| Formula | Space group | System | Functional | Remark | Result | experimental value |
|---|---|---|---|---|---|---|
| MnCoNi2 | Pmmm, No. 47 | -1.2% uniaxial strain parallel to [100] | WC | - | density of states within about 0.4 eV of the Fermi level 1.240 states/eV per atom; largest spin moment on one atom 2.749 μB | - |
| KC | Immm, No. 71 | - | PBE+D3 | - | calculated smallest direct gap 3.290 eV | - |
| ScZnInO4 | R3m, No. 160 | under uniaxial strain of -2.4% in the [11-20] direction, other dimensions fixed | DFT-LDA | - | calculated smallest direct gap 1.864 eV | - |
| Ba2InTaO6 | P4/mmm, No. 123 | - | revPBE | doubtful: it includes the strain energy of another functional's geometry | formation energy -2.54 eV per atom | - |
| HfTiO4 | P-4m2 | at 3 GPa | HSE06 hybrid DFT | - | calculated smallest direct gap 4.011 eV | - |
| ordered SnS0.5Te0.5 | - | 2D sheet, in-plane strain: +2%, biaxial | PET-OMat-S (machine-learned potential) | without LO-TO splitting | highest zone-center phonon frequency 271 cm⁻¹ | - |
| TaRhCo2 | P4/mmm, No. 123 | +0.75% (100) biaxial strain | DFT (PBE) | - | volume 13.1 Å³ per atom | - |
| RbAg3O2 | P-3m1, No. 164 | - | MACE-MPA-0 (machine-learned potential) | - | volume 25.0 Å³ per atom | - |
| ordered InSe0.75S0.25 | P3m1, No. 156 | - | PET-MAD-S 1.6+D3(BJ) (machine-learned potential) | - | lowest optical phonon at the zone centre (negative if imaginary) 19.44 cm⁻¹ | - |
| Na2TiMoO6 | R3 | -1.5% biaxial strain in the (0001) plane | DFT (PBEsol) | doubtful | mean electron effective mass 1.19 electron masses | - |
| Mg3B2S6 | Pnnm | - | PBE+D3 | - | mean electron effective mass 0.70 electron masses | - |
| GaN | - | - | r2SCAN meta-GGA | - | volume 11.4 Å³ per atom | volume 11.52 Å³/atom (diffraction) |
| HfS2 | - | 2D sheet | DFT (PBEsol) | - | lattice constant a 3.599 Å; mean distance to the nearest neighbour 2.533 Å; height between the outermost atoms 2.898 Å | - |
| K2MnS2 | Ibam, No. 72 | -1.6% uniaxial strain parallel to [100] | DFT (PBEsol) | - | lattice constant a 6.678 Å; lattice constant b 12.60 Å; lattice constant c 6.200 Å; density 2.511 g/cm³; mean distance to the nearest neighbour 2.699 Å; shortest distance from S to its first shell of neighbours 2.403 Å | K2MnS2 (Ibam): a = 6.932, b = 12.636, c = 6.179 Å (diffraction, on the paper's own axes) |
| ordered PbZr0.5Ti0.5O3 | P4/mmm, No. 123 | - | DFT (PBE) | - | lattice constant a 5.743 Å; lattice constant c 4.100 Å; density 7.977 g/cm³; mean distance to the nearest neighbour 2.173 Å | - |
| W4N3 | I4/mmm | - | MACE-MPA-0 (machine-learned potential) | - | formation energy -0.07 eV per atom | - |
| alpha-SnO | P4/nmm | -1.2% biaxial strain in the (001) plane | optB88-vdW | - | lowest optical phonon at the zone centre (negative if imaginary) 110.6 cm⁻¹ | - |
| Ge5C3 | Amm2 | at 5 GPa | DFT (PBE) | - | volume 14.6 Å³ per atom | - |
| LaInO3 | P3m1 | - | PW91 | - | mean electron effective mass 0.30 electron masses | - |
| ordered Hg0.5Zn0.5S0.5Se0.5 | P3m1, No. 156 | - | DFT (PBE) | - | density 6.200 g/cm³; mean distance to the nearest neighbour 2.451 Å; lattice constant a 4.140 Å; lattice constant c 6.803 Å; mean distance from the Hg site to its 4 nearest neighbours 2.607 Å | - |
| β-tin Si | - | - | PET-OMAD-S (machine-learned potential) | - | shear modulus (Hill average) 46.27 GPa; Young's modulus (Hill average) 122.0 GPa; energy relative to the C2/m structure 110.0 meV/atom; Poisson's ratio (Hill average) 0.318; longitudinal speed of sound in a polycrystal 7.476 km/s; transverse speed of sound in a polycrystal 3.864 km/s | Si (Fd-3m): shear modulus 64 GPa (300 K), longitudinal speed of sound 8.4 km/s (298 K), transverse speed of sound 5.84 km/s (approximate, anisotropic); Si (diamond cubic, Fd-3m): Young's modulus 179 GPa (298 K); Si (phase not stated): Poisson's ratio 0.22 (isotropic average) |
| RuCoNi2Si8 | P4mm, No. 99 | - | PET-OMat-S (machine-learned potential) | - | volume 13.6 Å³ per atom | - |
| CoAgAl2 | P4/mmm, No. 123 | spin-unpolarized | DFT-LDA | - | volume 13.2 Å³ per atom | - |
| ceria (CeO2) | Fm-3m | +0.5% biaxial strain in the (111) plane | LAK | - | calculated band gap 2.13 eV | unstrained CeO2 (Fm-3m): band gap 3.19 eV |